We ran DFT-r2SCAN on cubic Ag1 Mg1 Pd1 Zr1 (space group F-43m) and found that its mean atomic volume is 18.1 Å^3/atom.
We ran DFT-r2SCAN on cubic Mg1 Pt1 Rh1 Sc1 (space group F-43m) and found that its mean atomic volume is 16.0 Å^3/atom.
When cubic Fe1 Tl12 (space group Im-3) is calculated with DFT-PBEsol, the mean atomic volume is 27.1 Å^3/atom.
Experiment gives unstrained BiVO4 (I41/amd) a volume of 14.63 Å³/atom (diffraction). We ran PET-OMat-S (machine-learned potential) on tetragonal zircon bismuth vanadium tetraoxide (-1.2% equibiaxial strain in (001)) and found that its mean atomic volume is 14.6 Å^3/atom.
Measurements on unstrained La4PdO7 (C2/m) find a volume of 15.51 Å³/atom (diffraction). When La4PdO7 (space group C2/m) (+0.5% uniaxial strain along [001]) is calculated with DFT-r2SCAN, the mean atomic volume is 15.5 Å^3/atom.
We ran DFT-HSE06 on LiLaTi2O6 (space group R3) and found that its mean atomic volume is 11.3 Å^3/atom.
When rhombohedral Hf1 N4 V1 W2 (space group R3m) is calculated with DFT-PBEsol, the mean atomic volume is 10.1 Å^3/atom.
We ran PET-OMat-S (machine-learned potential) on CoAg2CuIn2 (space group P3m1) and found that its mean atomic volume is 17.0 Å^3/atom.
We ran DFT-PBEsol on tetragonal Cd1 Pb4 S3 Se2 (space group I4/mmm) (under uniaxial strain of +1.2% in the [001] direction) and found that its mean atomic volume is 26.1 Å^3/atom.
When orthorhombic Ag1 Cu2 Ga1 S4 (space group Pmn21) (under uniaxial strain of -2% in the [001] direction) is calculated with DFT-PBEsol, the mean atomic volume is 18.7 Å^3/atom.
We ran DFT-r2SCAN on Ge5STe4 (space group R-3m) and found that its mean atomic volume is 25.1 Å^3/atom.
We ran DFT-HSE06 on rhombohedral In1 Mg2 Mo1 O6 (space group R3) (+1% equibiaxial strain in (0001)) and found that its mean atomic volume is 11.2 Å^3/atom.
We ran MACE-MPA-0 (machine-learned potential) on rhombohedral Ir2 Ta3 Ti3 (space group R32) and found that its mean atomic volume is 16.3 Å^3/atom.
We ran SOGGA11 on orthorhombic Au3 Mn2 Ni3 (space group Pmmm) and found that its mean atomic volume is 14.6 Å^3/atom.
We ran DFT-r2SCAN on tetragonal Al3 Nb1 Ru2 (space group P4/mmm) and found that its mean atomic volume is 14.4 Å^3/atom.
We ran rSCAN on HfMn2As2 (space group I4/mmm) and found that its mean atomic volume is 14.7 Å^3/atom.
When trigonal Ag3 Au3 In5 Sn1 (space group P3m1) is calculated with PET-OMat-S (machine-learned potential), the mean atomic volume is 23.8 Å^3/atom.
When cubic Co1 Ni7 (space group Fm-3m) (-1.5% equibiaxial strain in (001)) is calculated with MEAM (force field), the mean atomic volume is 10.8 Å^3/atom.
When Ti3Ru4Ge4 (space group Immm) is calculated with DFT-r2SCAN, the mean atomic volume is 15.5 Å^3/atom.
As measured, C22F14 (C2/m) at ambient pressure has a volume of 12.50 Å³/atom (diffraction). When monoclinic tetradecafluoropentacene (space group C2/m) (under 4 GPa) is calculated with HSE06+D3, the mean atomic volume is 10.7 Å^3/atom.
When Ni2CuAl5 (space group Imm2) is calculated with EAM (force field), the mean atomic volume is 14.9 Å^3/atom.
We ran PET-MAD-S 1.6 (machine-learned potential) on monoclinic Al1 As1 Ga3 N3 (space group Pm) and found that its mean atomic volume is 13.4 Å^3/atom.
When orthorhombic Ag1 In4 Ni7 (space group Imm2) is calculated with DFT-r2SCAN, the mean atomic volume is 14.3 Å^3/atom.
We ran DFT-PBEsol on hexagonal Ag1 Cu2 In1 Ni2 (space group P-6m2) and found that its mean atomic volume is 13.5 Å^3/atom.